compound & space group & method & result & observed \\
\hline
ThCs$_2$Br$_5$I & I4mm, tetragonal & r2SCAN & lattice constant a 8.098 Å; length of lattice vector c 11.60 Å; ρ 4.471 g/cm^3; mean distance to the closest neighbouring atom 3.132 Å; average nearest-neighbor distance for bromine atoms 2.836 Å & - \\
CaLaPd2As2 & P-3m1 & r2SCAN & lattice constant a 4.312 Å; length of lattice vector c 8.146 Å; ρ 6.856 g/cm^3; mean distance to the closest neighbouring atom 2.724 Å & - \\
Al4NP2Sb & P-4m2 & r2SCAN & lattice constant a 3.823 Å; length of lattice vector c 10.46 Å; ρ 3.321 g/cm^3; mean distance to the closest neighbouring atom 2.269 Å & - \\
SnMg$_3$SrN$_4$ & Cm, monoclinic & HSE06 & lattice constant a 12.07 Å; lattice constant b 3.444 Å; length of lattice vector c 8.523 Å; ρ 4.398 g/cm^3; mean distance to the closest neighbouring atom 2.117 Å; conventional-cell β 134.4 deg & - \\
AlB$_2$ & P6/mmm, hexagonal & PBEsol & lattice constant a 2.999 Å; length of lattice vector c 3.259 Å; ρ 3.179 g/cm^3; mean distance to the closest neighbouring atom 1.947 Å & a = 3.004, c = 3.252 Å (polycrystal, 295 K, X-ray diffraction), density 3.17 g/cm³ (theoretical density) \\
SnRh$_2$Ba & R$\bar{3}$m, rhombohedral & r2SCAN & lattice constant a 4.575 Å; length of lattice vector c 16.77 Å; ρ 7.567 g/cm^3; mean distance to the closest neighbouring atom 2.788 Å; d$_{min}$(Ba–first shell) 3.155 Å; distance from Ba to its farthest first-shell neighbor 3.155 Å & - \\
In$_2$Pd & I4/mcm, tetragonal & r2SCAN & lattice constant a 6.568 Å; length of lattice vector c 5.702 Å; ρ 9.074 g/cm^3; mean distance to the closest neighbouring atom 2.832 Å & - \\
NbTaAg$_6$S$_8$ & P$\bar{4}$m2, tetragonal & r2SCAN & lattice constant a 8.582 Å; length of lattice vector c 6.068 Å; ρ 4.375 g/cm^3; mean distance to the closest neighbouring atom 2.410 Å; average distance from Ag to its 4 nearest neighbors 2.545 Å & - \\